r2SCAN+rVV10+SOC gives a (110) slab of TiNb₄Mo₅ (P4/mmm) (4.5 Å slab) a workfunction of 4.53 eV.
HSE06 gives the (100) surface of YbCu2Si2 (I4/mmm) (5.9 Å film) a workfunction of 4.19 eV.
BLYP gives SrRhGeSi₂ (I4mm) a DOS near EF (about ±0.4 eV) of 0.383 states/eV per atom.
PET-OMat-S (machine-learned potential) gives the (001) surface of Mn2Ge (I4/mmm) (12.3 Å film) a γ_surf of 0.80 J/m^2.
HSE06 predicts that Sn₂Si₃ (I4̄m2) has a calculated maximum gap around the Fermi energy of 0.554 eV and a calculated energy separation between the highest filled and lowest empty states of 0.554 eV.
mTASK gives the Sb_Se defect in Be₂SeTe (P4̄m2) (on 1 of 16 sublattice sites) a total spin moment ms of the cell of 0.975 μB and a maximum local spin moment of 0.263 μB.
RS-DDH predicts that Cs₄FeO₃ (P1̄) has a calculated maximum gap around the Fermi energy of 2.508 eV, a calculated energy separation between the highest filled and lowest empty states of 2.508 eV and a maximum local spin moment of 3.559 μB.
r2SCAN gives Ruddlesden-Popper Sr2TiO4 (I4/mmm) a calculated electronic band gap of 2.43 eV. As measured, it has a band gap of 3.52 eV (powder, 295 K, diffuse reflectance).
PBEsol predicts that BaMnP (P4/nmm) has an average volume per atom of 24.1 Å³ per atom.
LDA gives the Oᵢ[0] defect in ScSi₂TaO₈ (I4̄) (vs. pure elements, 24 atoms/cell) (remark: doubtful: it includes the strain energy of another functional's geometry) a ΔEf of 1.90 eV.
r2SCAN predicts that Zn₃CuSn₃SiP₈ (C2) has a DOS near EF (about ±0.4 eV) of 0.229 states/eV per atom and an enthalpy of mixing ΔH_mix from the C2 end members Zn₄Sn₃SiP₈ and Cu₄Sn₃SiP₈ of 7.311 meV atom⁻¹.
PBEsol predicts that Ti₂Co₃NiGe₄ (C222) has a ΔEf of -0.37 eV per atom.
AM05 predicts that A15 Mo₃Ir has a DOS near EF (about ±0.4 eV) of 1.104 states/eV per atom.
PBEsol predicts that Pt substituting for Fe in FeIrCo4 (Pmmm) (1 in 6) (remark: not the ground state) has a DOS near EF (about ±0.4 eV) of 1.409 states/eV per atom, a spin polarization P close to the Fermi level of -19.25 %, a total spin moment ms of the cell of 46.59 μB and a maximum local spin moment of 2.610 μB.
PBEsol predicts that a vanadium-on-chromium substitution (6-fold site) in Cr₃AgO₈ (P1̄) (on 1 of 9 sublattice sites) (remark: doubtful: it relaxed to a cell whose proportions differ from the given one's by over 8%) has a total spin moment ms of the cell of 7.722 μB and a maximum local spin moment of 2.129 μB.
r2SCAN+rVV10+SOC predicts that Sn₃PbSe₂Te₂ (Fmm2) has a calculated electronic band gap of 0.00 eV.